First-principles data

AlTaO4 (Cmc21) | GGA-PBE | cell volume per atom 12.2 Å3/atom; vs experimental value: AlTaO4 (C2/m): volume 11.73 Å³/atom (diffraction)
ordered W0.5Mo0.5Te2 (No. 8) | PBE+D3(BJ) (remark: doubtful) | electron effective mass m* 0.45 m₀
MgCdSe2 (R3m), (11-20) surface, 6.4 Å film | WC | ionization potential (IP) 5.82 eV
Ti3Pt2NiGe3 (No. 119), (100) facet, 4.1 Å film | MACE-MPA-0 (machine-learned potential) | E_surf 1.55 J/m²
In4As3Sb (P3m1), (11-20) surface, 11.1 Å film | HSE06 | theoretical electronic band gap 1.10 eV
hexagonal molybdenum ditelluride | GGA-PBEsol | electron effective mass m* 0.49 m₀
osbornite (titanium nitride), (001) facet, 14.9 Å film | GGA-PBEsol (remark: doubtful: it includes the strain energy of another functional's geometry) | E_surf 1.54 J/m²
tetragonal perovskite strontium hafnate, Pb(Sr) defect, 1 in 8 | GGA-PBE | lattice parameter a 5.795 Å | unit-cell parameter c 8.353 Å | ⟨d⟩ from the doped site to its 8 NNs 2.812 Å | per-atom volume change ΔV/V_0 0.240 %
Li3Al2 (No. 166), (10-11) facet, 11.1 Å film | GGA-PBEsol | workfunction 3.28 eV
ordered Ta0.5Nb0.5P (No. 44) | r²SCAN | formation energy from the elements -1.07 eV/atom
AuCu3, (111)-oriented slab, about 11 Å thick | GGA-PBEsol | N(E) within ~0.2 eV of E_F 0.365 states/eV per atom
KGaF4 (I-4m2), (100) surface, 11.2 Å film | LDA | CBM depth below vacuum 4.27 eV
Cs2AgAlCl6 (Fm-3m), Sn substituting for Al, 1 in 4 | GGA-PBEsol | substitution energy E_sub 2.22 eV
Fe3Co2 (No. 69), (010) facet, 5.9 Å film | r²SCAN | N(E) within ~0.2 eV of E_F 0.734 states/eV per atom | near-E_F spin polarization -64.07 % | largest atomic spin magnetic moment 2.918 Bohr magnetons
In2GaAl2P5 (Cm), neutral In-on-Al antisite (site 1 of 2), 30-atom cell, from the pure elements | PBE+D3 (remark: doubtful: it includes the strain energy of another functional's geometry) | ΔE_f 0.70 eV
FeAl6 (Cmcm), neutral O interstitial, 28-atom cell | PBEsol+U | N(E) within ~0.4 eV of E_F 0.344 states/eV per atom
D022 VPd3, (100) facet, 7.6 Å film | WC | theoretical electronic band gap 0.00 eV
BiSbI6, ultrathin sheet | GGA-PBE | lattice parameter a 7.746 Å | average nearest-neighbor distance 3.068 Å | thickness d from the bottommost to the topmost atom 3.611 Å | mean I–neighbor distance (2 nearest neighbors) 3.090 Å
ordered Hf0.5Ti0.5W2 (No. 216), Nb(W) defect, 6.25% Nb | r²SCAN | lattice parameter a 7.531 Å | ⟨d⟩ from the doped site to its 6 NNs 2.682 Å | per-atom volume change ΔV/V_0 0.449 %
η2-AlCu, (100) facet, 15.7 Å film | MACE-MPA-0 (machine-learned potential) | E_surf 1.42 J/m²
cubic perovskite strontium stannate | GGA-PBEsol | cell volume per atom 13.4 Å3/atom; vs experimental value: SrSnO3 (Pnma): volume 13.07 Å³/atom (diffraction)
LiSr3AsO6 (No. 167) | GGA-PBEsol | formation energy from the elements -2.47 eV/atom
tantalum pentoxide (No. 59), (010) facet, 6.5 Å film | SevenNet-0 (machine-learned potential) | E_surf 0.61 J/m²
boron nitride (No. 187), ultrathin sheet, 1 layer | rev-vdW-DF2 | electron effective mass m* 0.95 m₀